With MACE-MPA-0 (machine-learned potential), we obtain for Ba₂LuBiO₆ in R-3 an E_form of -2.61 eV/atom.
Calculations on Co₇RuNi₂ in P3m1 with SevenNet-l3i5 (machine-learned potential) yield an E_form of 0.03 eV/atom.
With r2SCAN+rVV10, we obtain for La2Ni2O7 in Fd-3m an E_form of -2.12 eV/atom.
Calculations on VMoO₂ in R-3m with DFT-PBEsol yield an E_form of -1.63 eV/atom.
With MS1, we obtain for gupeiite (Fe₃Si) (FM ordering) an E_form of -0.26 eV/atom. In experiments on Fe3Si (Fm-3m), the formation enthalpy is -103.2 kJ/mol, or -0.2674 eV/atom (298 K, calorimetry by Sommer).
Calculations on NbIr₂Co in P4/mmm with DFT-PBEsol yield an E_form of -0.48 eV/atom.
With PET-OMat-S (machine-learned potential), we obtain for Al3NAs2 in P3m1 an E_form of -0.42 eV/atom.
With rVV10, we obtain for UNi₆Ge₆ in P6/mmm an E_form of -0.21 eV/atom.